Benchmark for KNdTe2 (R-3m)

Lattice constant a
- calculated, GGA-PBEsol: 4.545 Å
- lab: 4.578 Å (single crystal, single-crystal X-ray diffraction)

Volume
- calculated, SevenNet-l3i5 (machine-learned potential): 38.21 Å³/atom
- calculated, MACE-MPA-0 (machine-learned potential): 38.52 Å³/atom
- calculated, GGA-PBE: 38.19 Å³/atom
- calculated, PET-OMat-S (machine-learned potential): 38.27 Å³/atom
- calculated, HSE06 hybrid DFT: 37.84 Å³/atom
- calculated, r2SCAN+rVV10: 36.9 Å³/atom
- calculated, GGA-PBEsol: 36.15 Å³/atom
- calculated, r2SCAN meta-GGA: 37.76 Å³/atom
- lab: 36.97 Å³/atom (diffraction)

Lattice constant c
- calculated, GGA-PBEsol: 24.13 Å
- lab: 24.439 Å (single crystal, single-crystal X-ray diffraction)